Computed values

A silicon vacancy in gittinsite (ZrCaSi2O7) (Δμ at the growth limit of lowest defect ΔHf) was studied in r2SCAN with HSE06 band edges, where its formation energy with Fermi level in mid gap equals 5.21 eV. Experiment gives Ni12Zr2P7 (P-6) a volume of 11.93 Å³/atom (diffraction). Within r²SCAN, hexagonal Ni12Zr2P7 (P-6) is found to have a volume of 11.8 Å³ per atom. Within r²SCAN, the (111) surface plane of cubic barium samarium niobate (Ba2SmNbO6) (Fm-3m) (terminated by half a layer of Sm over Ba) is found to have an outer atoms move out from slab middle (Sm) of -0.15 Å. A nitrogen-on-arsenic substitution in monoclinic Sr3Ba2As4 (P21/c) (4e position (0.4, 0.53, 0.68), grown under conditions most conducive to this defect) was studied in r2SCAN+rVV10 with HSE06 band edges (remark: further charges may be stable), where its formation energy with Fermi level in mid gap equals 1.68 eV. Within r²SCAN, the (10-11) surface plane of hexagonal TlTi2C (P63/mmc) (terminated by Ti over C and, on the other side, terminated by Tl over Ti and C) is found to have a mean surface energy of 1.89 J/m² and a mean tensile surface stress averaged over directions of 2.0 N/m. F on O's site in LuBi3O6 (R-3) (site 18f at 0.02 0.17 0.87) was studied in HSE (remark: further charges may be stable), where its transition level above valence band (+1/-1) equals 2.86 eV and its transition level below conduction band (+1/-1) equals 0.59 eV. The (001) surface plane of pavonite (Bi3AgS5) (terminated by half a layer of Ag over S) was studied in r²SCAN, where its tensile surface stress averaged over directions equals 0.0 N/m. The (011) surface plane of monoclinic WTi (P21/m) (terminated by Ti over W) was studied in r²SCAN, where its work function equals 4.00 eV.